Calculated properties

At the PBE level, half-Heusler ScPdSb ((110) in-plane biaxial strain of +1.5%) shows a lowest optical phonon at the zone centre (negative if imaginary) of 157.4 cm⁻¹.
At the optB88-vdW level, GeSi5N8 [I-4] (+3% biaxial strain in the (100) plane) shows a mean electron effective mass of 0.85 electron masses.
According to HSE06@PBE, wurtzite AlSb ((0001) in-plane biaxial strain of +1%) has a calculated band gap of 1.3 eV. Experimentally, unstrained AlSb (zincblende, F-43m) has a band gap of 1.6 eV (0 K).
At the GFN1-xTB (tight binding) level, B1 InN shows a volume of 14 Å³ per atom. In experiments on InN (P63mc), the volume is 15.39 Å³/atom (diffraction).